First-principles data

Within r2SCAN+U, AgCrF6 (space group P-1) (at 300 K) is found to have a lattice thermal conductivity (κ_l) along [100] of 3.5 W/mK, a lattice thermal conductivity along [010] of 2.5 W/mK and a κ_L along c of 4.1 W/mK.
Within r²SCAN, L12 AgCu3 (space group Pm-3m) (at 300 K) (remark: metallic, and in good metals electrons carry most of the heat; the lattice part leaves out scattering by electrons, so may be too high) is found to have a κ_el at 300 K from the Wiedemann–Franz relation of 290 W/mK, a lattice thermal conductivity (k_L) of 3.9 W/mK, a κ_L (isotopically pure) of 3.9 W/mK, a lattice thermal conductivity κ_L for 100 nm grains of 3.2 W/mK, a phonon thermal diffusivity of 1.3 mm²/s, an isochoric heat capacity per unit volume of 3.06 MJ/(m³ K) and an anharmonic phonon linewidth as a percentage of phonon frequency (weighted by heat capacity) of 3.4.
Na3OS3V (space group Cmc21) was studied in r²SCAN, where its powder d_eff equals 5.16 pm/V, its d_max for E(2ω) ∥ E(ω) equals 7.09 pm/V and its Miller's delta equals 0.228 pm/V.
Within r²SCAN, CoPtO2 (space group R-3m) is found to have a bulk resistivity at room temperature of 3.8 uOhm cm. In the lab, it shows a resistivity of 2.1 μΩ cm (delafossite, single crystal, in the basal plane, 295 K, four-probe a.c. transport).